Zn5S4Se (Cm) by DFT-PBEsol -> volume 19.9 Å³/atom
InCuSSe (No. 24), under biaxial strain of -4.5% in the (001) plane by DFT (LDA) -> volume 21.0 Å³/atom
ordered Nb0.25Ta0.75 (No. 65) by DFT (r2SCAN) -> volume 18.1 Å³/atom
Si6Ge5C (No. 8) by GFN1-xTB (tight binding) -> volume 20.5 Å³/atom
NbBaO3 (No. 221), pressurized to 20 GPa by DFT (r2SCAN) -> volume 12.6 Å³/atom; vs experiment: NbBaO3 (Pm-3m) at ambient pressure: volume = 13.18 Å³/atom (diffraction)
In3PAs2 (No. 119) by MACE-MPA-0 (machine-learned potential) -> volume 28.6 Å³/atom
ordered Mg0.5Zn0.5O (No. 156), +3% [0001] uniaxial strain by rigid-ion Morse (force field) -> volume 12.0 Å³/atom
hexagonal lanthanum sesquioxide (No. 164) by revTPSS -> volume 16.3 Å³/atom; vs experiment: La2O3 (Ia-3): volume = 18.62 Å³/atom (diffraction)